Simulation summary

compound & space group & case & method & remark & result & observed \\
\hline
Sc4Al3N7 & R-3m & -4.5% biaxial strain in the (0001) plane & PET-MAD-S 1.6 (machine-learned potential) & - & energy relative to the unstrained cell 76.44 meV/atom; mean in-plane stress, positive in tension -29.88 GPa & - \\
Mg$_4$ReGa & F$\bar{4}$3m & - & MACE-MPA-0 (machine-learned potential) & - & volume 18.3 Å³/atom & - \\
NaLaHf$_2$O$_6$ & I$\bar{4}$2m & - & HSE06@PBE & - & calculated band gap 6.15 eV & - \\
CoPtGeSi & P2$_1$ & - & GGA-PBEsol & - & volume 13.6 Å³/atom & - \\
InGaAs2 & P3m1 & - & r²SCAN & doubtful: it includes the strain energy of another functional's geometry & formation energy -0.38 eV/atom & - \\
ordered Cs$_{0.5}$Rb$_{0.5}$Fe$_2$As$_2$ & Cmmm & - & GGA-PBEsol & - & net magnetic moment 0.31 μB/atom & - \\
HfZrSi2O8 & C2/m & - & HSEsol & - & calculated smallest direct gap 4.266 eV & - \\
InLu3O6 & Pm & - & GGA-PBE & - & formation energy -2.92 eV/atom & - \\
Al3P2As & P3m1 & on the lattice of Ga3P2As & HSE06@PBE & - & calculated smallest direct gap 3.305 eV & - \\
YIn$_4$N$_5$ & Immm & in the YSc$_4$N$_5$ lattice & r²SCAN & - & calculated band gap 1.04 eV & - \\
SrTiN$_2$ & P4/nmm & P = 20 GPa & GGA-PBEsol & - & lattice constant a 3.732 Å; lattice constant c 7.256 Å; density 5.373 g/cm³; mean distance to the nearest neighbour 1.988 Å; shortest distance from N to its first shell of neighbours 1.787 Å; longest distance from N to its first shell of neighbours 1.972 Å & SrTiN2 (P4/nmm) at ambient pressure: a = 3.88, c = 7.699 Å (powder X-ray diffraction) \\
ordered Hf$_{0.8}$Zr$_{0.2}$N & I4/mmm & (001) in-plane biaxial strain of +2% & LAK & - & density of states within about 0.2 eV of the Fermi level 0.311 states/eV per atom & - \\
niobium pentoxide & Cmmm & -1% axial strain in the [001] direction & GGA-PBE & doubtful & mean electron effective mass 0.37 m_e & Nb2O5 (α): electron mass 4 m_e (oxygen-deficient, n-type, Seebeck effect) \\
BaAu$_2$Se$_4$ & I4$_1$/a & - & LDA & - & density 7.628 g/cm³; mean distance to the nearest neighbour 2.561 Å; lattice constant a 7.673 Å; lattice constant c 12.53 Å; mean distance from the Ba site to its 8 nearest neighbours 3.257 Å & - \\
GeSi$_2$N$_4$ & R3m & -3% axial strain in the [0001] direction & GFN1-xTB (tight binding) & - & volume 9.3 Å³/atom & - \\
NaCoO2 & R3m & - & GGA-PBEsol & - & formation energy -1.37 eV/atom & - \\
RbCuGaN2 & P-4m2 & - & PET-OMat-S (machine-learned potential) & - & volume 17.8 Å³/atom & - \\
Ba$_2$F$_2$ClI & P4mm & -0.5% axial strain in the [110] direction & GGA-PBEsol & - & lattice constant a 4.395 Å; lattice constant c 8.112 Å; density 5.033 g/cm³; mean distance to the nearest neighbour 2.864 Å; shortest distance from I to its first shell of neighbours 3.525 Å; longest distance from I to its first shell of neighbours 4.564 Å & - \\
AlScGa4In2Se12 & P1 & under biaxial strain of +1.5% in the (010) plane, other dimensions fixed & GGA-PBE & doubtful: it includes the strain energy of another functional's geometry & energy relative to the unstrained cell -10.81 meV/atom & - \\
ordered Hf$_{0.25}$Zr$_{0.25}$Ti$_{0.5}$Se$_2$ & Pmm2 & (001) in-plane biaxial strain of +1% & GFN1-xTB (tight binding) & - & energy relative to the unstrained cell 2.241 meV/atom; mean in-plane stress, positive in tension 1.472 GPa & - \\
WMoS4 & R3m & +3% uniaxial strain along [1-100], other dimensions held & GFN1-xTB (tight binding) & doubtful: it relaxed to a cell whose proportions differ from the given one's by over 8% & mean electron effective mass 0.81 m_e & - \\
Ga$_6$P$_5$As & Cm & - & r2SCAN+D3(BJ) & - & calculated band gap 1.79 eV & - \\
MgGeSi$_2$N$_4$ & I$\bar{4}$ & - & PET-OMat-S (machine-learned potential) & - & volume 11.7 Å³/atom & - \\
Na$_3$PAs$_2$Br$_2$ & Fmm2 & - & PET-OMAD-S (machine-learned potential) & without LO-TO splitting & highest zone-center phonon frequency 631 cm-1 & - \\